We ran PBEsol on rhombohedral CdZn₄Se₄Te (R3m) (pressurized to 1.5 GPa) and found that its lowest ω_opt(Γ) (< 0 if imaginary) is 22.34 cm^-1.
When rhombohedral SrAg₂Zn (R3m) is calculated with PBEsol (remark: without LO-TO splitting), the ω_max(Γ) is 173 cm^-1.
We ran rVV10 on Hf4Si3GeS4 (I-42m) and found that its isotropic shear modulus μ (Hill approximation) is 86.02 GPa, its Young's modulus E in the Hill approximation is 210.4 GPa, its C11 is 262.5 GPa, its C12 is 41.13 GPa, its C13 is 79.00 GPa and its C33 is 216.3 GPa.
When cubic SrMgAlNbO₆ (F4̄3m) is calculated with SevenNet-0 (machine-learned potential), the average volume per atom is 11.7 Å3/atom.
When rhombohedral KClF₆ (R3̄) (+0.75% strain applied along the [112̄0] axis) is calculated with r2SCAN+D3(BJ), the strain energy Es is 0.081 meV atom⁻¹ and the longitudinal stress in uniaxial tension (+) or compression (−) is 0.247 GPa.
When triclinic Sr₄BrCl₃I₄ (P1) is calculated with rVV10 (remark: doubtful: the cell and its end members may not have kept one structure), the excess enthalpy over a mechanical mixture of C2/m SrBrI and C2/m SrClI is 25.19 meV atom⁻¹.
We ran SevenNet-0 (machine-learned potential) on orthorhombic Ag₃VS₂Se₂ (Cmm2) and found that its B0 is 17 GPa.
When monoclinic In₂Al₂P₃Sb (Cm) is calculated with B1WC, the calculated energy band gap is 1.44 eV.
When TiCu (Cmmm) is calculated with TPSS, the average DOS within approximately ±0.4 eV of the Fermi level is 1.073 states/eV per atom.
We ran HSE06+D3(BJ) on monoclinic AgGeSeS₂ (C2/m) and found that its average DOS within approximately ±0.4 eV of the Fermi level is 0.330 states/eV per atom.
We ran rMS-RPBEl on hexagonal BaAu₂ (P6/mmm) and found that its calculated energy band gap is 0.00 eV.
When orthorhombic SrLaAuS₃ (Cmcm) is calculated with r2SCAN, the electron effective mass m* is 0.30 m_0.
We ran HSE06 on monoclinic Be₂Zn₂TeSe₃ (Pm) (ε_biax = +1% in the (100) plane) and found that its calculated min. direct gap is 2.312 eV, its strain energy Es is 1.790 meV atom⁻¹ and its ⟨σ∥⟩ (tension positive) is 1.397 GPa.
We ran r2SCAN on Nb8MoW (P-1) and found that its B0 is 193 GPa.
When rhombohedral KICl₂ (potassium dichloroiodate(I)) (R3̄m) is calculated with LDA, the average volume per atom is 28.4 Å3/atom. Measurements on KICl2 (P21/c) find a volume of 33.47 Å³/atom (diffraction).
When RbLiZrF6 (P312) is calculated with r2SCAN+D3(BJ)-ATM, the formation energy from the elements is -3.67 eV per atom.